First-principles data

rhombohedral Co2Cu3 (space group R-3m) was studied in PET-OMat-S (machine-learned potential), where its volume equals 11.4 Å³ per atom.
cubic TiSiO4 (titanium orthosilicate) (space group F-43m) was studied in AM05, where its mean electron effective mass equals 3.71 electron masses.
Within DFT (r2SCAN), Al3PAs2 (space group Imm2) (-0.5% uniaxial strain along [010]) is found to have a hole mass (harmonic mean over directions) of 0.302 m_e.
orthorhombic Al2As3Ga (space group Imm2) (under biaxial strain of +2% in the (001) plane) was studied in DFT-PBEsol, where its volume equals 23.4 Å³ per atom.
Within DFT-PBEsol, Ni3Ag3Sn2 (space group Pm) (+3% biaxial strain in the (001) plane) is found to have a volume of 15.8 Å³ per atom.
As measured, BP (F-43m) has a volume of 11.68 Å³/atom (diffraction). orthorhombic BP (boron phosphide) (space group Fmm2) was studied in optB88-vdW, where its volume equals 17.0 Å³ per atom.
orthorhombic ordered Si0.5Ge0.5 (space group Pmna) (under biaxial strain of -3% in the (001) plane) was studied in DFT (r2SCAN), where its longest distance from Si to its first shell of neighbours equals 2.372 Å and its strain normal to the (001) plane equals 2.140 %.
Experimentally, unstrained AlP (zincblende, F-43m) has a smallest direct gap of 3.63 eV (at zone centre, extrapolated to 0 K). zinc-blende aluminum phosphide (space group F-43m) (under biaxial strain of +0.8% in the (001) plane) was studied in GW (G₀W₀@PBE), where its calculated smallest direct gap equals 3.870 eV.
monoclinic AlGa4NSb4 (space group Cm) was studied in PET-MAD-S 1.6 (machine-learned potential), where its lowest optical phonon at the zone centre (negative if imaginary) equals -103.2 cm⁻¹.
orthorhombic ordered Sb2Se1.5Te1.5 (space group Pmn2_1) (under biaxial strain of +0.5% in the (010) plane) was studied in PBE+D3(BJ), where its longest distance from Sb to its first shell of neighbours equals 3.516 Å and its strain normal to the (010) plane equals -0.483 %.
Experimentally, unstrained Ti2N (I41/amd) has a volume of 12.58 Å³/atom (diffraction). δ′-Ti2N (space group I41/amd) (-1.5% biaxial strain in the (001) plane) was studied in DFT (LDA), where its volume equals 11.8 Å³ per atom.
Within DFT-PBE, orthorhombic ordered Cd0.5Zn0.5O (space group Pmn2_1) (remark: doubtful: the gap is so narrow that the bands may be crossed or inverted) is found to have a calculated band gap of 0.12 eV.
Within PET-OMAD-S (machine-learned potential), InGaPAs (space group Cm) (-0.75% uniaxial strain along [010]) is found to have an energy relative to the unstrained cell of 0.383 meV/atom and a uniaxial stress, positive in tension of -0.675 GPa.
Within DFT (r2SCAN), monoclinic Al2Ga2N3Sb (space group Pm) (same cell size and shape as Ga2Al2N3As) is found to have a density of states within about 0.2 eV of the Fermi level of 0.105 states/eV per atom.
monoclinic ordered InAs0.75Sb0.25 (space group Cm) (under biaxial strain of +1% in the (001) plane) was studied in PET-OMat-S (machine-learned potential), where its volume equals 31.7 Å³ per atom.
anatase-type ZrO2 (space group I41/amd) (-1% biaxial strain in the (110) plane) was studied in DFT-PBEsol (remark: doubtful), where its hole mass (harmonic mean over directions) equals 1.134 m_e.
Experiment gives unstrained AgLi (Pm-3m) a volume of 15.90 Å³/atom (diffraction). CsCl-type AgLi (uniaxial strain ∥ [110]: +2%) was studied in DFT-PBEsol, where its volume equals 15.1 Å³ per atom.
Within DFT-PBE, rhombohedral Ba2LaO6Ru (space group R-3) is found to have a calculated band gap of 0.20 eV.
monoclinic Cd3SSe3Zn (space group Cm) was studied in Stillinger-Weber (force field), where its volume equals 25.6 Å³ per atom.
trigonal MgSSeZn (space group P3m1) (P = 3 GPa) was studied in DFT-PBEsol, where its volume equals 21.5 Å³ per atom.
trigonal Mo2NbS3Se3 (space group P3m1) was studied in r2SCAN+D3(BJ), where its density of states within about 0.2 eV of the Fermi level equals 0.280 states/eV per atom.
Within PET-OMat-S+D3(BJ) (machine-learned potential), trigonal Bi2S2Se (space group P-3m1) (remark: without LO-TO splitting) is found to have a highest zone-center phonon frequency of 221 cm⁻¹.
monoclinic Ge3N8Si2Sn (space group Pm) (uniaxial strain ∥ [100]: -1.5%, transverse dimensions constant) was studied in DFT-PBEsol (remark: doubtful), where its hole mass (harmonic mean over directions) equals 1.596 m_e.
Within TPSS, tetragonal O6PbSnTi2 (space group P4/mmm) (remark: doubtful) is found to have a mean electron effective mass of 0.66 electron masses.